CuCNSe (space group Cmc21) / DFT-r2SCAN / computed band gap: 2.17 eV
Zr2InN (space group R-3m), (11-20) face, 9.8 Å film / HSE12s / computed band gap: 0.00 eV
chromium monosilicide (space group P4/nmm), (110) face, 10.6 Å film / DFT-HSE06 / computed band gap: 0.00 eV; vs measured: bulk CrSi (P213): band gap 0 eV (metallic, no gap)
Ca4N2BrI (space group R-3m), (11-20) face, 5.6 Å film / HISS+SOC / computed band gap: 1.57 eV
Ca4Ir (space group I41/amd), (001) surface, 4.0 Å film / vdW-DF / computed band gap: 0.00 eV
ZrRuIn (space group Cmcm), (001) face, 11.0 Å film / DFT-HSE06 / computed band gap: 0.00 eV
Ba2Sn3O8 (space group C2/m) / DFT-HSE06 / computed band gap: 3.84 eV
NiPt3O8 (space group P-3m1) / vdW-DF-C09 / computed band gap: 0.60 eV
V2PdAu5 (space group I4/mmm) / DFT-r2SCAN / computed band gap: 0.00 eV
Ba2Mg2AlGa (space group Imma) / DFT-PBEsol / computed band gap: 0.00 eV
ordered In0.5Ga0.5S (space group Cm), two-dimensional crystal, 3 layers / HSE06+D3 / computed band gap: 2.55 eV
NbCu2 (space group I4/mmm), (100) surface, 4.1 Å film / DFT (LDA) / computed band gap: 0.00 eV
MoIr8 (space group I4/mmm), (100) surface, 16.3 Å film / vdW-DF / computed band gap: 0.00 eV
nickel selenide (space group P42/mnm), (001) face, 10.7 Å film / DFT-HSE06 / computed band gap: 0.00 eV
TaCo2Al5 (space group I4/mmm), (100) face, 7.8 Å film / DFT-r2SCAN / computed band gap: 0.00 eV
Rb3O4F (space group I4/mmm), (110) face, 11.4 Å film / DFT (LDA) / computed band gap: 0.00 eV
CdAlSbSe (space group R3m), (11-20) face, 19.5 Å film / DFT-HSE06 / computed band gap: 1.58 eV
zirconium ditelluride (space group C2/m), (001) face, 14.5 Å film / DFT-PBEsol / computed band gap: 0.00 eV
ordered BaS0.25Se0.75 (space group R-3m), (11-20) face, 11.5 Å film / r2SCAN+D4 / computed band gap: 1.92 eV
ordered Mg0.2Zn0.8Zr (space group P4/mmm) / DFT-PBEsol / computed band gap: 0.00 eV
CaY2Au2AgIn3 (space group Imm2) / DFT-HSE06 / computed band gap: 0.00 eV
Li3CeBi2 (space group P-3m1), (10-10) face, 12.1 Å film / HSEsol / computed band gap: 0.19 eV
silver aluminum selenide (space group R-3m) / SCAN / computed band gap: 1.29 eV; vs measured: AgAlSe2 (chalcopyrite, I-42d): band gap 2.55 eV
AuAg4 (space group R-3m) / DFT-HSE06 / computed band gap: 0.00 eV
Ba2Ta5Nb3O12 (space group Fmmm) / DFT-r2SCAN / computed band gap: 0.00 eV
Sr3SSe2 (space group P-3m1), (11-20) face, 10.8 Å film / HISS / computed band gap: 2.94 eV
Ta2MoCo (space group P4/mmm), (110) face, 8.9 Å film / SG4 / computed band gap: 0.00 eV
CoAuIn (space group P3m1) / PBEsol+DMFT / computed band gap: 0.00 eV
MoSSe (space group Pmma), sheet, 2 layers / r2SCAN+D3(BJ) / computed band gap: 1.21 eV; vs measured: MoSSe (Janus 1H monolayer, P3m1): optical gap 1.75 eV (monolayer, 77 K, photoluminescence)
In2S2Se (space group R-3m), two-dimensional crystal, 1 layer / HSE06+D3 / computed band gap: 1.41 eV
BaSe2S (space group P-421m), (100) face, 14.1 Å film / PBEsol+D3(BJ) / computed band gap: 0.93 eV
AgSn4 (space group P4/nbm), (101) face, 4.4 Å film / DFT-HSE06 / computed band gap: 0.00 eV